DFT results

compound	space group	system	theory	result	measured
t-selenium	-	-	DFT-PBE	single-crystal elastic constant C33 73.03 GPa; single-crystal elastic constant C44 13.77 GPa; VRH Poisson's ratio 0.224	C33 74.1 GPa (hexagonal, single crystal, 300 K), C44 14.9 GPa (hexagonal, single crystal, 300 K), Poisson's ratio 0.27
GeS (germanium monosulfide)	R3m	-	DFT-PBE	single-crystal elastic constant C33 36.68 GPa; single-crystal elastic constant C44 36.05 GPa; VRH Poisson's ratio 0.214; longitudinal wave velocity of the polycrystalline aggregate 4.294 km s⁻¹; shear sound speed (polycrystalline) 2.590 km s⁻¹; Debye temperature from elastic constants 308.8 K	-
InAlP2	P3m1	-	DFT-r2SCAN	single-crystal elastic constant C33 165.1 GPa; single-crystal elastic constant C44 33.77 GPa; VRH Poisson's ratio 0.276; H_V (empirical estimate) 6.228 GPa; longitudinal wave velocity of the polycrystalline aggregate 6.020 km s⁻¹; shear sound speed (polycrystalline) 3.347 km s⁻¹	-
WMoTe4	P-6m2	-	r2SCAN+rVV10	single-crystal elastic constant C33 43.95 GPa; single-crystal elastic constant C44 18.67 GPa; VRH Poisson's ratio 0.192	-
1T-SnSSe	-	-	rev-vdW-DF2	single-crystal elastic constant C33 29.10 GPa; single-crystal elastic constant C44 10.75 GPa	-
TaWMo2S8	P-6m2	-	GFN1-xTB (tight binding)	single-crystal elastic constant C33 89.26 GPa; single-crystal elastic constant C44 7.05 GPa	-
wurtzite cadmium telluride	-	-	DFT-PBEsol	single-crystal elastic constant C33 71.32 GPa; single-crystal elastic constant C44 11.80 GPa; VRH Poisson's ratio 0.351; longitudinal wave velocity of the polycrystalline aggregate 3.218 km s⁻¹; shear sound speed (polycrystalline) 1.540 km s⁻¹; Debye temperature from elastic constants 158.8 K	CdTe (sphalerite, F-43m): Debye temperature 164 K (0 K); CdTe (zincblende, F-43m): Poisson's ratio 0.41, longitudinal speed of sound 3.4 km/s (300 K), transverse speed of sound 1.7 km/s (300 K)
Pt3N	P6322	-	DFT-PBEsol	single-crystal elastic constant C33 302.0 GPa; single-crystal elastic constant C44 39.89 GPa; VRH Poisson's ratio 0.449; longitudinal wave velocity of the polycrystalline aggregate 4.021 km s⁻¹; shear sound speed (polycrystalline) 1.224 km s⁻¹; Debye temperature from elastic constants 174.7 K	-
Cu2ZnZrS4	I-4	-	DFT-PBE	single-crystal elastic constant C33 93.06 GPa; single-crystal elastic constant C44 23.44 GPa	-
β-tin nitride	-	-	DFT-r2SCAN	single-crystal elastic constant C33 274.2 GPa; single-crystal elastic constant C44 35.82 GPa	-
Ge5Si7	P3m1	-	DFT-PBE	single-crystal elastic constant C33 182.0 GPa; single-crystal elastic constant C44 44.42 GPa; VRH Poisson's ratio 0.212; H_V (empirical estimate) 8.208 GPa; longitudinal wave velocity of the polycrystalline aggregate 6.458 km s⁻¹; shear sound speed (polycrystalline) 3.903 km s⁻¹	-
SnSi2	I-4m2	fixed GeSi2 cell	DFT-PBEsol	single-crystal elastic constant C33 162.5 GPa; single-crystal elastic constant C44 43.08 GPa; VRH Poisson's ratio 0.379; longitudinal wave velocity of the polycrystalline aggregate 6.250 km s⁻¹; shear sound speed (polycrystalline) 2.764 km s⁻¹; Debye temperature from elastic constants 337.5 K	-
YPd2Si2	I4/mmm	-	DFT-PBE	single-crystal elastic constant C33 216.0 GPa; single-crystal elastic constant C44 65.01 GPa; VRH Poisson's ratio 0.321; longitudinal wave velocity of the polycrystalline aggregate 5.435 km s⁻¹; shear sound speed (polycrystalline) 2.791 km s⁻¹; Debye temperature from elastic constants 360.1 K	-
CuAgCl2	P4/mmm	-	DFT-PBE	single-crystal elastic constant C33 53.67 GPa; single-crystal elastic constant C44 6.35 GPa; VRH Poisson's ratio 0.446; longitudinal wave velocity of the polycrystalline aggregate 3.286 km s⁻¹; shear sound speed (polycrystalline) 1.029 km s⁻¹; Debye temperature from elastic constants 128.5 K	-
CdZnSi2O6	R3	-	DFT-PBEsol	single-crystal elastic constant C33 161.0 GPa; single-crystal elastic constant C44 28.81 GPa; VRH Poisson's ratio 0.307; longitudinal wave velocity of the polycrystalline aggregate 6.331 km s⁻¹; shear sound speed (polycrystalline) 3.341 km s⁻¹; Debye temperature from elastic constants 519.5 K	-
Cu2InGaO4	P-3m1	-	DFT-r2SCAN	single-crystal elastic constant C33 428.2 GPa; single-crystal elastic constant C44 24.56 GPa; VRH Poisson's ratio 0.359; longitudinal wave velocity of the polycrystalline aggregate 5.850 km s⁻¹; shear sound speed (polycrystalline) 2.743 km s⁻¹; Debye temperature from elastic constants 397.8 K	-
HfNbC2	P4/mmm	-	DFT-PBE	single-crystal elastic constant C33 612.6 GPa; single-crystal elastic constant C44 178.6 GPa; VRH Poisson's ratio 0.201; longitudinal wave velocity of the polycrystalline aggregate 7.222 km s⁻¹; shear sound speed (polycrystalline) 4.418 km s⁻¹; Debye temperature from elastic constants 636.9 K	-
LiTlIn2C2	P-6m2	-	DFT-r2SCAN	single-crystal elastic constant C33 46.86 GPa; single-crystal elastic constant C44 10.08 GPa	-
ScInGa2O6	R3	-	DFT-PBEsol	single-crystal elastic constant C33 273.0 GPa; single-crystal elastic constant C44 73.10 GPa; VRH Poisson's ratio 0.320; longitudinal wave velocity of the polycrystalline aggregate 7.072 km s⁻¹; shear sound speed (polycrystalline) 3.639 km s⁻¹; Debye temperature from elastic constants 546.5 K	-
Zr2TaNbN4	P-6m2	-	DFT-PBE	single-crystal elastic constant C33 557.3 GPa; single-crystal elastic constant C44 128.7 GPa	-
SiO2	R32	-	DFT-PBE	single-crystal elastic constant C33 227.7 GPa; single-crystal elastic constant C44 41.21 GPa; VRH Poisson's ratio 0.316; longitudinal wave velocity of the polycrystalline aggregate 7.072 km s⁻¹; shear sound speed (polycrystalline) 3.669 km s⁻¹; Debye temperature from elastic constants 481.2 K	SiO2 (amorphous): longitudinal speed of sound 5970 m/s (293 K), transverse speed of sound 3.75 km/s (approximate), Debye temperature 495 K (from elastic constants, from low-temperature elastic constants); SiO2 (amorphous, vitreous): Poisson's ratio 0.17 (298 K)
Sc2InN3	P-3m1	-	PW91	single-crystal elastic constant C33 361.7 GPa; single-crystal elastic constant C44 89.99 GPa; VRH Poisson's ratio 0.244; longitudinal wave velocity of the polycrystalline aggregate 7.701 km s⁻¹; shear sound speed (polycrystalline) 4.481 km s⁻¹; Debye temperature from elastic constants 644.8 K	-
SiC (silicon carbide)	P-6m2	-	DFT (LDA)	single-crystal elastic constant C33 559.6 GPa; single-crystal elastic constant C44 113.0 GPa	-
D023 titanium trialuminide	-	-	DFT-PBE	single-crystal elastic constant C33 210.6 GPa; single-crystal elastic constant C44 83.76 GPa; VRH Poisson's ratio 0.184; longitudinal wave velocity of the polycrystalline aggregate 8.053 km s⁻¹; shear sound speed (polycrystalline) 5.008 km s⁻¹; Debye temperature from elastic constants 654.5 K	-
Th3Al2	P4/mbm	-	DFT-PBEsol	single-crystal elastic constant C33 83.64 GPa; single-crystal elastic constant C44 52.86 GPa; VRH Poisson's ratio 0.275; longitudinal wave velocity of the polycrystalline aggregate 3.567 km s⁻¹; shear sound speed (polycrystalline) 1.988 km s⁻¹; Debye temperature from elastic constants 221.4 K	-
tetragonal zirconia	-	-	DFT-PBE	single-crystal elastic constant C33 250.9 GPa; single-crystal elastic constant C44 12.00 GPa; VRH Poisson's ratio 0.361	Poisson's ratio 0.31 (298 K, partially stabilised with 3 mol% Y2O3)
trirutile-type lithium hexafluorotitanate	-	fixed Li2MnF6 cell	DFT-PBE	single-crystal elastic constant C33 110.0 GPa; single-crystal elastic constant C44 29.24 GPa; VRH Poisson's ratio 0.278; longitudinal wave velocity of the polycrystalline aggregate 5.763 km s⁻¹; shear sound speed (polycrystalline) 3.198 km s⁻¹; Debye temperature from elastic constants 480.4 K	-
LiPbAs	P42/mmc	-	DFT-PBE	single-crystal elastic constant C33 38.15 GPa; single-crystal elastic constant C44 5.02 GPa	-
alpha-quartz germanium dioxide	P3221	-	DFT (LDA)	single-crystal elastic constant C33 128.4 GPa; single-crystal elastic constant C44 25.33 GPa	C33 118.8 GPa (single crystal, Brillouin scattering), C44 38.6 GPa (single crystal, Brillouin scattering)
In2GaPAs2	P3m1	-	DFT-r2SCAN	single-crystal elastic constant C33 129.9 GPa; single-crystal elastic constant C44 30.22 GPa; VRH Poisson's ratio 0.274; H_V (empirical estimate) 5.145 GPa; longitudinal wave velocity of the polycrystalline aggregate 4.597 km s⁻¹; shear sound speed (polycrystalline) 2.566 km s⁻¹	-
AlIn2N3	P-3m1	-	DFT-r2SCAN	single-crystal elastic constant C33 449.9 GPa; single-crystal elastic constant C44 115.7 GPa; VRH Poisson's ratio 0.258; longitudinal wave velocity of the polycrystalline aggregate 7.077 km s⁻¹; shear sound speed (polycrystalline) 4.041 km s⁻¹; Debye temperature from elastic constants 597.7 K	-
2H-tungsten diselenide	-	-	rev-vdW-DF2	single-crystal elastic constant C33 50.03 GPa; single-crystal elastic constant C44 17.17 GPa; VRH Poisson's ratio 0.201	WSe2 (2H, P63/mmc): C33 52.1 GPa (few layers, 300 K, Raman spectroscopy with linear chain analysis), C44 18.6 GPa (few layers, 300 K, Raman spectroscopy with linear chain analysis)